Simulation summary

WMoGeSi₃ (Amm2) | DFT-PBE | ΔE_f -0.30 eV/atom
MnP-type PtSi | PET-OMat-S (machine-learned potential) | atomic volume 15.3 A^3/atom; vs measured: volume = 14.95 Å³/atom (diffraction)
Ta2NbC3 (Immm) | DFT (LDA) | electronic density of states near the Fermi level (within about 0.2 eV) 0.316 states/eV per atom
Au₂Pb (Fd3̄m), Al at the Pb position, 1 out of 8 | DFT-r2SCAN | unit-cell edge length a 8.004 Å | ⟨d_NN⟩ (dopant site, 16-fold coordination) 3.306 Å | ΔV_atom/V_atom -1.508 %
MgZn₃O₄ (R3̄m) | DFT-PBE | unit-cell edge length a 3.051 Å | unit-cell edge length c 29.82 Å | crystallographic density D_x 5.894 g/cm^3 | mean nearest-neighbour distance 2.149 Å | minimum interatomic distance 2.128 Å
(110)-oriented C11b Cr₂Al surface, 8.3-Å-thick slab | DFT-PBEsol (remark: doubtful) | electronic density of states near the Fermi level (within about 0.2 eV) 0.730 states/eV per atom
(110)-oriented rock-salt AgCl surface, 21.2-Å-thick slab | PW91 | VBM depth below vacuum 5.49 eV; vs measured: AgCl (Fm-3m): ionisation energy = 7.55 eV (UPS)
(010)-oriented TiGeSi surface (P2₁/c), 4.9-Å-thick slab | DFT-PBEsol | mean nearest-neighbour distance 2.478 Å | distance between the top and bottom atomic planes of the slab 3.520 Å | minimum interatomic distance 2.432 Å